First-principles data

Task: estimate the PBEsol result for HfRhP (Pnma, orthorhombic) ((001) plane strained biaxially by +1.5%).
Answer: V/N 15.0 Å3/atom

Q: What does HSE06 give for ordered NbCoSi<sub>0.5</sub>Ge<sub>0.5</sub> (P-4m2, tetragonal) (under uniaxial strain of +2.4% in the [001] direction)?
A: The V/N is 14.8 Å3/atom.

Q: What does PBEsol give for Pu<sub>4</sub>BiP<sub>3</sub> (Pm-3m, cubic)?
A: The V/N is 24.3 Å3/atom.

Task: estimate the PBEsol result for KErS<sub>2</sub> (P6<sub>3</sub>/mmc, hexagonal).
Answer: V/N 24.8 Å3/atom
When KErS2 (R-3m) is measured, the volume is 25.17 Å³/atom (296 K, diffraction).

Q: What does r2SCAN give for Sc3FeGa3Ge2 (P-62m) (-1% biaxial strain in the (10-10) plane)?
A: The V/N is 16.6 Å3/atom.

Task: estimate the BEEF-vdW result for La<sub>4</sub>Ag<sub>3</sub>Au (P4/mmm, tetragonal).
Answer: V/N 28.5 Å3/atom

Task: estimate the PBEsol result for Na2CuSnCl6 (R3).
Answer: V/N 23.4 Å3/atom

Task: estimate the SevenNet-0 (machine-learned potential) result for AgCu<sub>4</sub>NiSn<sub>2</sub> (Pm, monoclinic) ((010) plane strained biaxially by +1%).
Answer: V/N 15.0 Å3/atom

Q: What does PET-OMat-S (machine-learned potential) give for Ta2NbN3 (P-6) (-0.75% biaxial strain in the (0001) plane)?
A: The V/N is 11.5 Å3/atom.

Q: What does PET-OMat-S (machine-learned potential) give for LiSeAsS (Cm, monoclinic) ((100) plane strained biaxially by -0.5%)?
A: The V/N is 20.8 Å3/atom.

Task: estimate the r²SCAN+D3(BJ) result for Hf<sub>4</sub>SnS<sub>9</sub>Se (P3m1, trigonal).
Answer: V/N 22.6 Å3/atom

Task: estimate the LAK result for SrSnSe<sub>3</sub> (Pm-3m, cubic).
Answer: V/N 30.3 Å3/atom

Q: What does r2SCAN give for Mg<sub>2</sub>LuTaO<sub>6</sub> (R3, rhombohedral)?
A: The V/N is 11.4 Å3/atom.

Task: estimate the LDA result for coloradoite (HgTe).
Answer: V/N 33.6 Å3/atom
In experiments on it, the volume is 33.70 Å³/atom (diffraction).

Q: What does MACE-MPA-0 (machine-learned potential) give for Pd<sub>2</sub>GaS<sub>3</sub> (Cm, monoclinic)?
A: The V/N is 19.4 Å3/atom.

Q: What does HSE06 give for Sc<sub>2</sub>S<sub>2</sub>Te (Immm, orthorhombic) ((001) plane strained biaxially by -1.5%)?
A: The V/N is 24.7 Å3/atom.